1. CsRbAlGaS4 (C2, No. 5): PBEsol ΔEf -1.20 eV per atom
2. V2CSb (P63/mmc, No. 194): r2SCAN ΔEf -0.37 eV per atom
3. Pb5S2SeTe2 (C2/m, No. 12): MACE-MPA-0 (machine-learned potential) ΔEf -0.48 eV per atom
4. Na2AgAsSe4 (I-4, No. 82): r²SCAN+D3(BJ) ΔEf -0.58 eV per atom
5. CuCd2As2O8 (P-1): r²SCAN+rVV10 (remark: doubtful: it includes the strain energy of another functional's geometry) ΔEf -1.36 eV per atom
6. MgHg2S3 (Cmc21, No. 36): HSE06 ΔEf -0.69 eV per atom
7. KLi2SbSe2S2 (Fmm2, No. 42): r²SCAN+D3(BJ) ΔEf -1.03 eV per atom
8. Pt4Pd6LiNi (I4/mmm, No. 139): BEEF-vdW ΔEf -0.09 eV per atom
9. GaAlPN (Pmm2, No. 25): r2SCAN ΔEf -0.63 eV per atom
10. cubic Laves phase SrPd2 (Fd-3m, No. 227): LDA ΔEf -0.71 eV per atom
11. Ba2ScZrO6 (Fm-3m, No. 225): MS-B86bl (remark: doubtful: it includes the strain energy of another functional's geometry) ΔEf -2.97 eV per atom
12. MgAuZn (Imma): rSCAN (remark: doubtful: it includes the strain energy of another functional's geometry) ΔEf -0.37 eV per atom
13. AlB2-type yttrium diboride (P6/mmm, No. 191): MACE-MPA-0 (machine-learned potential) ΔEf -0.58 eV per atom
14. LuAlBr6 (C2, No. 5): r²SCAN+D3(BJ) ΔEf -1.86 eV per atom
15. SnPb5Si4Ge2 (Cm, No. 8): vdW-DF2 (remark: doubtful: it includes the strain energy of another functional's geometry) ΔEf 0.35 eV per atom
16. Cd2PtAg (P4/mmm): r2SCAN ΔEf -0.22 eV per atom
17. PdAuAgSn (I-4m2, No. 119): PBEsol ΔEf -0.23 eV per atom
18. ZrNiCuAl (F-43m, No. 216): LDA ΔEf -0.53 eV per atom
19. In4P3Sb (R3m): HSE06 (remark: doubtful: it includes the strain energy of another functional's geometry) ΔEf -0.26 eV per atom
20. Hg4BeS4Se (R3m, No. 160): mBEEF ΔEf -0.27 eV per atom
21. AuAg4In (P3m1): AM05 ΔEf 0.02 eV per atom
22. BeSe (P-3m1): r²SCAN+D3(BJ) ΔEf -0.82 eV per atom
23. NiAu3In8 (Pm-3m): vdW-DF-cx ΔEf -0.12 eV per atom
24. L12 NbIr3: r²SCAN-L ΔEf -0.63 eV per atom
25. Pt3Tl (Pm-3m, No. 221): r2SCAN ΔEf -0.05 eV per atom
26. PdSn2 (Pnnm, No. 58): r²SCAN+rVV10 ΔEf -0.35 eV per atom; vs observed: PdSn2 (I41/acd): formation enthalpy = -150 kJ/mol (at 300 K, by direct drop calorimetry)
27. Ga4GeSb2Se (I-42m): r²SCAN+rVV10+SOC ΔEf -0.25 eV per atom
28. HfSn4Se9Te (P3m1, No. 156): BEEF-vdW ΔEf -0.48 eV per atom
29. NbW4VC6 (P-6m2): AM05 ΔEf -0.20 eV per atom
30. YInSTe (R3m, No. 160): rSCAN (remark: doubtful: it includes the strain energy of another functional's geometry) ΔEf -1.38 eV per atom
31. Ge2Bi2STe4 (R3m, No. 160): LDA ΔEf -0.13 eV per atom
32. SrGaAs (P3m1, No. 156): r2SCAN ΔEf -0.84 eV per atom